Computed values

PBEsol gives WZ InAs (remark: doubtful) a C44 of 20.51 GPa, a Poisson's ratio (Voigt–Reuss–Hill average) of 0.305, an empirical-model Hv of 3.764 GPa, a vL (polycrystal) of 3.989 km s⁻¹, a polycrystalline shear wave velocity of 2.113 km s⁻¹ and a Debye temperature from elastic wave velocities of 231.0 K. When InAs (F-43m) is measured, the Poisson's ratio is 0.282 (isotropic average of measured elastic constants), the longitudinal speed of sound is 4.2 km/s and the transverse speed of sound is 2.35 km/s. When InAs (sphalerite, F-43m) is measured, the Vickers hardness is 3.3 GPa and the Debye temperature is 249 K. EAM (force field) predicts that NiCuFe2 (No. 156) has a C44 of 31.11 GPa, a Poisson's ratio (Voigt–Reuss–Hill average) of 0.362, a vL (polycrystal) of 4.689 km s⁻¹, a polycrystalline shear wave velocity of 2.181 km s⁻¹ and a Debye temperature from elastic wave velocities of 322.3 K. MACE-MPA-0 (machine-learned potential) gives Sn2ScCuO6 (No. 146) a C44 of 47.89 GPa, a Poisson's ratio (Voigt–Reuss–Hill average) of 0.313, a vL (polycrystal) of 5.920 km s⁻¹, a polycrystalline shear wave velocity of 3.089 km s⁻¹ and a Debye temperature from elastic wave velocities of 443.5 K. r2SCAN gives Ru (No. 225) a C44 of 256.6 GPa, a Poisson's ratio (Voigt–Reuss–Hill average) of 0.258, a vL (polycrystal) of 6.925 km s⁻¹, a polycrystalline shear wave velocity of 3.956 km s⁻¹ and a Debye temperature from elastic wave velocities of 548.2 K. Experimentally, Ru (A3, P63/mmc) has a Debye temperature of 580 K. Experimentally, Ru (P63/mmc) has a transverse speed of sound of 3668 m/s (polycrystal, 293 K). Experimentally, Ru (hcp, P63/mmc) has a Poisson's ratio of 0.25 and a longitudinal speed of sound of 6530 m/s (293 K). PET-MAD-S 1.6 (machine-learned potential) predicts that AlGa4BN6 (No. 156) has a C44 of 97.51 GPa, a Poisson's ratio (Voigt–Reuss–Hill average) of 0.335, an empirical-model Hv of 11.60 GPa, a vL (polycrystal) of 7.588 km s⁻¹, a polycrystalline shear wave velocity of 3.781 km s⁻¹ and a Debye temperature from elastic wave velocities of 580.1 K. PET-OMat-S (machine-learned potential) gives GaScN2 (No. 123) (in the ScInN2 lattice) a C44 of 131.3 GPa. PET-OMAD-S (machine-learned potential) gives Zn2HgCdS4 (No. 156) a C44 of 19.83 GPa. GFN1-xTB (tight binding) gives SnSi5 (No. 156) a C44 of 30.61 GPa, a Poisson's ratio (Voigt–Reuss–Hill average) of 0.295, an empirical-model Hv of 5.475 GPa, a vL (polycrystal) of 6.374 km s⁻¹, a polycrystalline shear wave velocity of 3.439 km s⁻¹ and a Debye temperature from elastic wave velocities of 399.6 K. MACE-MPA-0 (machine-learned potential) predicts that InAlP2 (P3m1) has a C44 of 30.89 GPa, a Poisson's ratio (Voigt–Reuss–Hill average) of 0.304, an empirical-model Hv of 5.330 GPa, a vL (polycrystal) of 5.915 km s⁻¹, a polycrystalline shear wave velocity of 3.137 km s⁻¹ and a Debye temperature from elastic wave velocities of 364.0 K. SevenNet-0 (machine-learned potential) gives YAuSe2 (No. 156) (remark: doubtful: it relaxed to a cell whose proportions differ from the given one's by over 8%) a C44 of 3.16 GPa and a Poisson's ratio (Voigt–Reuss–Hill average) of 0.352. PBEsol predicts that GaIn5As5Sb (No. 156) has a C44 of 20.99 GPa, a Poisson's ratio (Voigt–Reuss–Hill average) of 0.296, an empirical-model Hv of 3.839 GPa, a vL (polycrystal) of 3.965 km s⁻¹, a polycrystalline shear wave velocity of 2.135 km s⁻¹ and a Debye temperature from elastic wave velocities of 232.9 K. PET-MAD-S 1.6 (machine-learned potential) predicts that AlGa3P2Sb2 (No. 156) has a C44 of 31.21 GPa, a Poisson's ratio (Voigt–Reuss–Hill average) of 0.256, an empirical-model Hv of 5.545 GPa, a vL (polycrystal) of 4.933 km s⁻¹, a polycrystalline shear wave velocity of 2.826 km s⁻¹ and a Debye temperature from elastic wave velocities of 322.0 K. SevenNet-0 (machine-learned potential) gives GaPNSb (No. 156) (remark: doubtful: it relaxed to a cell whose proportions differ from the given one's by over 8%) a C44 of 6.31 GPa, a Poisson's ratio (Voigt–Reuss–Hill average) of 0.380, a vL (polycrystal) of 3.385 km s⁻¹, a polycrystalline shear wave velocity of 1.492 km s⁻¹ and a Debye temperature from elastic wave velocities of 185.4 K. PBEsol predicts that rosiaite-type NiSb2O6 (No. 162) has a C44 of 59.24 GPa, a largest local magnetic moment (spin contribution) of 1.608 Bohr magnetons, a Poisson's ratio (Voigt–Reuss–Hill average) of 0.298, a vL (polycrystal) of 6.065 km s⁻¹, a polycrystalline shear wave velocity of 3.251 km s⁻¹ and a Debye temperature from elastic wave velocities of 481.4 K. Experiment gives NiSb2O6 (P42/mnm) an ordered moment of 1.6 μB (for Ni, 1.5 K, neutron powder diffraction). SevenNet-l3i5 (machine-learned potential) predicts that FePt5 (P-3m1) has a C44 of 49.96 GPa. MACE-MPA-0 (machine-learned potential) gives Cu2Mn6CO (No. 123) a C44 of 39.03 GPa, a Poisson's ratio (Voigt–Reuss–Hill average) of 0.262, a vL (polycrystal) of 4.926 km s⁻¹, a polycrystalline shear wave velocity of 2.797 km s⁻¹ and a Debye temperature from elastic wave velocities of 388.1 K. r2SCAN gives CsCl-type RuV a C44 of 101.1 GPa, a Poisson's ratio (Voigt–Reuss–Hill average) of 0.358, a vL (polycrystal) of 6.329 km s⁻¹, a polycrystalline shear wave velocity of 2.973 km s⁻¹ and a Debye temperature from elastic wave velocities of 418.9 K. PET-MAD-S 1.6 (machine-learned potential) predicts that TaSiC2 (P3m1) has a C44 of 84.47 GPa, a Poisson's ratio (Voigt–Reuss–Hill average) of 0.275, a vL (polycrystal) of 6.711 km s⁻¹, a polycrystalline shear wave velocity of 3.739 km s⁻¹ and a Debye temperature from elastic wave velocities of 537.8 K. PET-OMat-S (machine-learned potential) predicts that Mn3Ag2Cu (P3m1) has a C44 of 30.21 GPa, a Poisson's ratio (Voigt–Reuss–Hill average) of 0.312, a vL (polycrystal) of 3.979 km s⁻¹, a polycrystalline shear wave velocity of 2.079 km s⁻¹ and a Debye temperature from elastic wave velocities of 282.6 K. PBE+D3(BJ) predicts that PtSnS2Se2 (No. 156) has a C44 of 13.89 GPa and a Poisson's ratio (Voigt–Reuss–Hill average) of 0.251. r2SCAN gives GaPtLi2 (No. 216) a C44 of 66.12 GPa and a Poisson's ratio (Voigt–Reuss–Hill average) of 0.323. PET-OMat-S (machine-learned potential) gives NbHfO4 (No. 115) a C44 of 32.59 GPa, a Poisson's ratio (Voigt–Reuss–Hill average) of 0.309, a vL (polycrystal) of 5.502 km s⁻¹, a polycrystalline shear wave velocity of 2.890 km s⁻¹ and a Debye temperature from elastic wave velocities of 431.1 K. rigid-ion Morse (force field) predicts that Zn2Ca3O5 (No. 166) has a C44 of 82.67 GPa. MACE-MPA-0 (machine-learned potential) gives AlGaCO (No. 156) (remark: doubtful: it relaxed to a cell whose proportions differ from the given one's by over 8%) a C44 of 39.77 GPa, a Poisson's ratio (Voigt–Reuss–Hill average) of 0.314, a vL (polycrystal) of 6.444 km s⁻¹, a polycrystalline shear wave velocity of 3.358 km s⁻¹ and a Debye temperature from elastic wave velocities of 484.9 K. PET-MAD-S 1.6 (machine-learned potential) gives Ag4PbP10 (R3m) a C44 of 22.34 GPa, a Poisson's ratio (Voigt–Reuss–Hill average) of 0.314, a vL (polycrystal) of 4.330 km s⁻¹, a polycrystalline shear wave velocity of 2.257 km s⁻¹ and a Debye temperature from elastic wave velocities of 270.8 K. MACE-MPA-0 (machine-learned potential) predicts that rhombohedral GeSe has a C44 of 16.32 GPa, a Poisson's ratio (Voigt–Reuss–Hill average) of 0.287, a vL (polycrystal) of 3.057 km s⁻¹, a polycrystalline shear wave velocity of 1.672 km s⁻¹ and a Debye temperature from elastic wave velocities of 193.8 K. rigid-ion Morse (force field) gives Zr2TiSiO8 (I-4) a C44 of 79.20 GPa, a Poisson's ratio (Voigt–Reuss–Hill average) of 0.315, a vL (polycrystal) of 8.700 km s⁻¹, a polycrystalline shear wave velocity of 4.521 km s⁻¹ and a Debye temperature from elastic wave velocities of 688.5 K. GFN1-xTB (tight binding) predicts that wurtzite GaP has a C44 of 31.89 GPa, a Poisson's ratio (Voigt–Reuss–Hill average) of 0.263, an empirical-model Hv of 5.878 GPa, a vL (polycrystal) of 5.711 km s⁻¹, a polycrystalline shear wave velocity of 3.239 km s⁻¹ and a Debye temperature from elastic wave velocities of 379.6 K. In the lab, GaP (F-43m) shows a Poisson's ratio of 0.244 (isotropic average of measured elastic constants), a Knoop hardness of 8.24 GPa, a longitudinal speed of sound of 6.32 km/s (298 K), a transverse speed of sound of 3.75 km/s and a Debye temperature of 444 K (from elastic constants). LDA predicts that cubic TaC has a C44 of 189.5 GPa, a Poisson's ratio (Voigt–Reuss–Hill average) of 0.228, a vL (polycrystal) of 6.749 km s⁻¹, a polycrystalline shear wave velocity of 4.007 km s⁻¹ and a Debye temperature from elastic wave velocities of 599.0 K. Measurements on it find a C44 of 153 GPa (B1, single crystal, ultrasonics), a Poisson's ratio of 0.24 (298 K) and a Debye temperature of 572 K (NaCl type, from elastic constants). PET-OMat-S (machine-learned potential) gives CuAgCo (No. 156) a C44 of 36.50 GPa, a Poisson's ratio (Voigt–Reuss–Hill average) of 0.346, a vL (polycrystal) of 4.490 km s⁻¹, a polycrystalline shear wave velocity of 2.179 km s⁻¹ and a Debye temperature from elastic wave velocities of 305.1 K. MACE-MPA-0 (machine-learned potential) predicts that ZnCd2Te3 (No. 156) has a C44 of 11.45 GPa, a Poisson's ratio (Voigt–Reuss–Hill average) of 0.336, a vL (polycrystal) of 3.192 km s⁻¹, a polycrystalline shear wave velocity of 1.587 km s⁻¹ and a Debye temperature from elastic wave velocities of 163.1 K. PET-OMat-S (machine-learned potential) gives InLi2PTe (No. 123) a C44 of 14.20 GPa, a Poisson's ratio (Voigt–Reuss–Hill average) of 0.325, a vL (polycrystal) of 3.728 km s⁻¹, a polycrystalline shear wave velocity of 1.900 km s⁻¹ and a Debye temperature from elastic wave velocities of 226.4 K.